Calculated properties

Formula & Symmetry & Method & Remark & Result & observed \\
\hline
Tl2BaMo2O8 & R-3m & r²SCAN & - & electron occupation of the 6s subshell per thallium atom 1.8; normalized first moment of the occupied Tl 6s projected density of states about the VBM -2.35 eV; electron occupation of the 6p subshell per thallium atom 0.5; normalized first moment of the occupied Tl 6p projected density of states about the VBM -3.22 eV; electron occupation of the 5p subshell per barium atom 5.9; normalized first moment of the occupied Ba 5p projected density of states about the VBM -10.69 eV & - \\
Ag1 Au2 Ge1 Te4 & I$\bar{4}$2m & r2SCAN+rVV10 & - & interband ε$_{2}$ averaged over 800–2500 nm 10 & - \\
epsilon-Ag$_{2}$V$_{4}$O$_{11}$ & - & GW (G₀W₀@r2SCAN) & - & calculated band-gap energy 1.76 eV & Ag2V4O11 (C2/m): band gap = 2.0 eV (nanostructure, diffuse reflectance) \\
Br5 Cu1 K1 V1 & C2/c & r2SCAN+U+rVV10 & - & energy above hull (E$_{hull}$) 38 meV/atom; density 4.14 g/cm3 & - \\
Tb3Cu4Sn4 & Immm & r²SCAN & - & formation energy -0.58 eV per atom & - \\
Cr1 N6 Ti5 & C2/m & r²SCAN & - & magnetic moment 0.00 μ_B/atom & - \\
Al1 Fe1 Nb1 & Amm2 & r²SCAN & - & mean Bader charge on niobium atoms 0.62 e; mean Bader charge on iron atoms -1.47 e; mean Bader charge on aluminum atoms 0.85 e & - \\
Mn1 Na1 S3 Zr1 & Cmcm & r²SCAN & - & calculated band-gap energy 0.00 eV & - \\
C6H6NO8PrS & P-1, triclinic & r2SCAN+rVV10 & 4f levels left out & calculated E$_{g}$ (direct) 3.26 eV & - \\
La3 P4 Pt4 & Immm & r²SCAN & - & reflectance at 450 nm 38 %; reflectance at 550 nm 42 %; reflectance at 633 nm 42 %; reflectance at 650 nm 43 % & - \\
Ge1 Na2 O1 S2 & Cmc2$_{1}$ & r²SCAN & - & m$_{e}$* 0.44 m_0 & - \\
Np2 O6 Y1 & P$\bar{1}$ & r2SCAN+U & - & mean Bader charge on yttrium atoms 2.28 e; mean Bader charge on neptunium atoms 2.65 e; mean Bader charge on oxygen atoms -1.26 e & - \\
La2Ir3ZnAs4 & P-4m2 & r²SCAN & - & electron occupation of the 5d subshell per lanthanum atom 2.3; occupied La 5d band centre relative to E$_{F}$ -2.95 eV; electron occupation of the 4f subshell per lanthanum atom 0.2; occupied La 4f band centre relative to E$_{F}$ -1.77 eV; electron occupation of the 5d subshell per iridium atom 8.0; occupied Ir 5d band centre relative to E$_{F}$ -2.98 eV & - \\
Na2ZnTiO4 & I-4 & r²SCAN & - & formation energy -2.38 eV per atom & - \\
Ce1 Np1 O6 Rb2 & Fm$\bar{3}$m & r2SCAN shifted to the HSE06 gap & - & long-wavelength refractive index 2.10; electronic part of the relative permittivity (ε$_{el}$) 4.40; n(589 nm) 2.17; V$_{d}$ 20; threshold energy for direct absorption of 1 per micrometer 4.21 eV; calculated E$_{onset}$ − E$_{g}$ 0.72 eV & - \\
C7H12AgNO3S & C2 & r2SCAN+rVV10 & - & electron occupation of the 4d subshell per silver atom 9.9; normalized first moment of the occupied Ag 4d projected density of states about the VBM -2.28 eV; electron occupation of the 2p subshell per carbon atom 2.7; normalized first moment of the occupied C 2p projected density of states about the VBM -5.81 eV; electron occupation of the 2p subshell per oxygen atom 4.7; normalized first moment of the occupied O 2p projected density of states about the VBM -3.61 eV & - \\